Simulation summary

Compound  Symmetry  System  Method  Result  experimental value
tetragonal BaCu₂O₂  I4₁/amd  -  PBEsol, with HSE06's band energies  relative contribution of acoustic phonons to the resistivity for conduction electrons, to the nearest 5 per cent 0.00 %; electron transport relaxation time τ_e 13 fs; electron mobility μ_e along the most favorable axis, from full electron–phonon matrix elements 68 cm²/Vs; magnitude of the Seebeck coefficient at an electron concentration of 10¹⁸ cm⁻³ in that model 360 uV/K; electron density-of-states effective mass (HSE06) 0.42 m0; acoustic-phonon share of the inverse hole mobility 1/μ_h (nearest 5%) 5 %  -
rutile GeO₂  -  -  r²SCAN+U  lattice thermal conductivity along the a axis at 300 K from the Boltzmann transport equation with r2SCAN+U 39.03 W m-1 K-1; b-axis lattice thermal conductivity κ_l at T = 300 K from Boltzmann transport theory at the r²SCAN+U level 39.03 W m-1 K-1; phonon thermal conductivity in the c direction at 300 K from the BTE with r2SCAN+U force constants 62.24 W m-1 K-1; phonon thermal conductivity κ_ph in the direction where it is highest, from the Boltzmann equation with r2SCAN+U at 300 K 62.24 W m-1 K-1; MFP above which phonons contribute half of κ_L at 300 K from the Boltzmann transport equation with r²SCAN+U 62.0 nm; directionally averaged isotopically pure lattice thermal conductivity κ_lat at 300 K from the Boltzmann transport equation with r²SCAN+U 49.35 W m-1 K-1  GeO2 (P42/mnm): thermal conductivity = 52.9 W/(m K) (film, 1100 nm, along c, 300 K, time-domain thermoreflectance)
rhombohedral BiMg₂N  R3̄m  -  HSE06  ΔH_f -0.55 eV atom⁻¹  -
monoclinic Au₉SrZn₃  C2/m  -  r2SCAN  ΔH_f -0.34 eV atom⁻¹  -
hexagonal GeNTi₂  P6₃/mmc  -  r2SCAN  r2SCAN resistivity of a square wire of width 8 nm at 300 K, including any spin-orbit correction 22.8 uOhm cm; r2SCAN Drude scattering time τ of electrons at 300 K, including any SOC correction 9.4 fs; electron-phonon resistivity at 77 K in the Ziman approximation 1.99 uOhm cm; unscreened plasma frequency (r2SCAN, spin-orbit corrected where applicable) 5.20 eV; phonon-limited TCR at 300 K (r2SCAN, including any SOC correction) 0.417 % per K; ratio of worst-direction to best-direction resistivity in r2SCAN, after any SOC correction 2.72  -
tetragonal Cu₆NbS₈Ta  P4̄m2  -  r2SCAN  B_0 43 GPa  -
Tl2Cu3(SeO3)6  P-1  -  r²SCAN+U  calculated E_P at the smallest direct gap 0.31 eV; calculated absorption onset offset E_onset − E_g 0.10 eV; Δn(589 nm) 0.407; index of refraction n for 589 nm light 2.36  -
orthorhombic AgInTe₃Zn  C222₁  temperature: 600, bands: hse06, carriers: electrons, doping: 19  r²SCAN's bands fitted to HSE06's (with spin-orbit coupling)  HSE06 band gap of the underlying bands, including spin–orbit coupling 1.01 eV  -
LuPdP  Pnma  -  r²SCAN+rVV10  cell volume per atom 16.8 Å³/atom  -
hexagonal B₄GdZr(112̄4)  P6/mmm  -  r2SCAN  vacuum work function 3.31 eV  -
Sc2O2Se  P-3m1  temperature: 300  r2SCAN  largest principal value of the r2SCAN BTE lattice thermal conductivity tensor at 300 K 12.70 W m-1 K-1; isotropic average of the lattice thermal conductivity tensor at 300 K without isotopic disorder (phonon Boltzmann equation, r2SCAN meta-GGA) 12.52 W m-1 K-1; proportion of the scattering of heat-conducting phonons due to four-phonon processes at 300 K with the r²SCAN meta-GGA 4.81 %; phonon mean free path at 50% cumulative lattice thermal conductivity at 300 K (BTE, r2SCAN) 29.7 nm; r2SCAN-BTE κ_l ∥ a at 300 K 12.70 W m-1 K-1; b-axis κ_l at T = 300 K obtained by solving the BTE with the r²SCAN functional 12.70 W m-1 K-1  -
hexagonal Hf₂Sb₃Sc₃  P6₃/mcm  -  r²SCAN+rVV10  spectral bandwidth of optical hyperbolicity 0.00 eV; C*_ab 3; perceptual lightness L* 71; colour coordinate a* -1; CIELAB yellow-blue coordinate b* 3; smallest eigenvalue of the plasma frequency tensor 2.72 eV  -